When monoclinic Li2ThGeSe3S (Pm) is calculated with DFT-r2SCAN, the harmonic mean of the directional hole effective masses is 0.515 m_e and the highest Γ-point phonon frequency of the simulation cell is 276.1 1/cm.
When orthorhombic HfTiPd2W2 (Imm2) (+0.75% uniaxial strain along [010]) is calculated with DFT-r2SCAN, the maximum first-shell bond length around hafnium is 3.278 Å and the average lateral strain is -0.201 %.
When rhombohedral Al3GaS3Se3 (R3) is calculated with DFT-r2SCAN, the ε(0) is 18.6.
When trigonal GaAlAs2 (P3m1) (+0.5% biaxial strain in the (0001) plane) is calculated with r2SCAN0, the computed direct band gap is 2.397 eV.
We ran DFT-HSE06 on cubic aluminum monophosphide (+2% uniaxial strain along [110], other dimensions held) and found that its computed band-gap energy is 2.25 eV. In the lab, unstrained AlP (F-43m) shows a band gap of 2.5 eV (300 K).
When tetragonal Hf2SiGeO8 (I-4m2) is calculated with DFT-r2SCAN, the cell volume per atom is 11.1 Å³/atom.
When monoclinic Sr2Ca4TeSe4S (C2) is calculated with PET-MAD-S 1.6 (machine-learned potential), the cell volume per atom is 28.2 Å³/atom.
When hexagonal ScPdGa (P-6m2) is calculated with DFT-HSE06 (remark: without LO-TO splitting), the ω_max(Γ) is 228 1/cm.
We ran DFT-PBEsol on ScHf3C2S2 (P3m1) and found that its elastic constant C33 is 334.1 GPa, its elastic constant C44 is 143.5 GPa, its Hill-averaged Poisson ratio is 0.202, its longitudinal wave velocity of the polycrystalline aggregate is 6.009 km/s, its transverse elastic wave velocity in the polycrystal is 3.671 km/s and its θ_D from elastic constants is 494.2 K.
We ran DD-r2SCANH on tetragonal CsCaAs (P4/nmm) and found that its computed direct band gap is 2.912 eV.
When tetragonal TiZrBi (I4/mmm) is calculated with DFT-r2SCAN, the ρ_calc is 8.623 g/cm3, the average nearest-neighbor distance ⟨d_NN⟩ is 2.902 Å, the a-axis length is 4.202 Å, the lattice parameter c is 15.18 Å and the mean Ti-site bond distance (CN = 5) is 2.953 Å.
When V2CGe (R-3m) is calculated with DFT-PBEsol, the formation energy from the elements is -0.50 eV per atom.
When orthorhombic Al5PAs4 (Imm2) is calculated with GFN1-xTB (tight binding), the G_H is 29.98 GPa, the E_VRH is 78.38 GPa, the Hill-averaged Poisson ratio is 0.307, the Vickers hardness (empirical model) is 4.528 GPa, the longitudinal wave velocity of the polycrystalline aggregate is 5.482 km/s and the transverse elastic wave velocity in the polycrystal is 2.893 km/s.
We ran DFT-r2SCAN on cubic zinc dioxide (+1% biaxial strain in the (110) plane) (remark: without LO-TO splitting) and found that its ω_max(Γ) is 878 1/cm.
When NaSrTeI (R3m) is calculated with DFT-HSE06, the computed direct band gap is 3.377 eV.
We ran PBEsol+DMFT on tetragonal Y3RuZn2 (P4/mmm) and found that its maximum long-time d-shell magnetic moment in the paramagnetic phase is 0.057 μB, its largest instantaneous d-shell magnetic moment is 1.441 μB and its QP mass enhancement is 1.023.
When cubic ScHfMo4 (F-43m) (at 10 GPa) is calculated with HISS, the mean density of states in a window of roughly ±0.2 eV centred on E_F is 0.550 states/eV per atom.
When delafossite AgAlO2 (R-3m) is calculated with SG4, the softest optical mode frequency at q = 0 (negative if unstable) is 96.12 1/cm, the average ε_∞ is 5.993, the n_avg (long-wavelength limit, mean over directions) is 2.448 and the extraordinary minus ordinary refractive index is -0.170.
When tetragonal V2Pb (I4/mmm) is calculated with DFT-r2SCAN, the cell volume per atom is 16.6 Å³/atom.
When tetragonal Ca3Hg2Ga (P4/mmm) is calculated with DFT-PBEsol (remark: without LO-TO splitting), the ω_max(Γ) is 177 1/cm.
We ran DFT-r2SCAN on trigonal mercury(II) selenide (P3221) (-2.25% uniaxial strain along [1-100], other dimensions held) and found that its elastic strain energy is 1.268 meV/atom and its tension-positive uniaxial stress is -0.683 GPa.
We ran DFT-r2SCAN on tetragonal Sc2ZnGeN4 (I-4) (+2.4% biaxial strain in the (110) plane) and found that its elastic strain energy is 11.32 meV/atom and its average of the two in-plane principal stresses (tension taken as positive) is 5.956 GPa.
We ran SCAN on AgIn5S8 (P-42m) and found that its conduction-band effective mass is 0.21 m_e. Measurements on AgIn5S8 (alloy, Fd-3m) find an electron mass of 0.2 m_e (fit to temperature-dependent Hall data).
When orthorhombic FeCo3B2 (Fmm2) is calculated with MACE-MPA-0 (machine-learned potential), the formation energy from the elements is -0.28 eV per atom.